{"formula": "BaAl4", "sg": "I4/mmm", "case": "(100) surface, 6.8 Å film", "xc": "PBEsol", "mean nearest-neighbor separation [angstrom]": 2.851, "separation of the film's two opposite outermost atomic planes [angstrom]": 4.808, "shortest interatomic contact [angstrom]": 2.665}
{"formula": "VS2", "case": "Vac_V^× in a sheet, 36-site supercell", "xc": "PBE", "D(E) averaged from about 0.4 eV below to about 0.4 eV above E_F [states/eV per atom]": 0.513, "spin polarization ratio near the Fermi energy [%]": 5.35, "M_tot per cell [Bohr magnetons]": 2.899, "max. atomic spin moment m_s [Bohr magnetons]": 0.496}
{"formula": "FeRu", "sg": "Fd-3m", "case": "(001) surface, film 3.7 angstroms in thickness", "xc": "optB88-vdW", "remark": "not the ground state", "magnetic moment per atom [μ_B/atom]": 1.44}
{"formula": "M'-type YTaO4", "case": "(010) surface, film 5.4 angstroms in thickness", "xc": "PBE", "EA [eV]": 2.78}
{"formula": "BiTeCl", "sg": "P63mc", "xc": "LDA (VWN)", "calculated band gap E_g [eV]": 1.06, "measured": "band gap 0.77 eV (an absorption edge that doping may raise slightly, at 5 K, by infrared transmission, on thin flakes)"}
{"formula": "La4N2S3", "sg": "Pnnm", "case": "(100) surface, film 13.6 angstroms in thickness", "xc": "LDA", "remark": "doubtful: the cells may differ in a second way, such as a distortion that only some of them made, so their differences needn't come from the stated change", "EA [eV]": 2.79}
{"formula": "In", "sg": "I-43d", "xc": "r2SCAN+rVV10", "D(E) averaged from about 0.2 eV below to about 0.2 eV above E_F [states/eV per atom]": 0.477}
{"formula": "Si3As3N", "sg": "P63/m", "case": "(0001) surface, film 9.6 angstroms in thickness", "xc": "r2SCAN", "γ_surf [J m-2]": 0.13}
{"formula": "RuIr", "sg": "P4/mmm", "case": "(110) surface, 9.6 Å film", "xc": "PBEsol", "calculated band gap E_g [eV]": 0.00}
{"formula": "Ti5NbN6", "sg": "C2/m", "case": "(100) surface, 4.5 Å film", "xc": "optB88-vdW", "E_vac − E_F [eV]": 3.57}
{"formula": "PbSi5C6", "sg": "Cm", "xc": "r2SCAN", "D_calc [g/cm3]": 5.081, "mean nearest-neighbor separation [angstrom]": 1.905, "unit-cell parameter a [angstrom]": 13.91, "b [angstrom]": 3.174, "cell parameter along the c axis [angstrom]": 6.383, "angle between the a and c axes of the conventional cell [°]": 103.3}
{"formula": "SiGe2N4", "sg": "P21/m", "case": "(010) surface, film 7.6 angstroms in thickness", "xc": "PBE+D3", "remark": "doubtful: it includes the strain energy of another functional's geometry", "γ_surf [J m-2]": 2.38}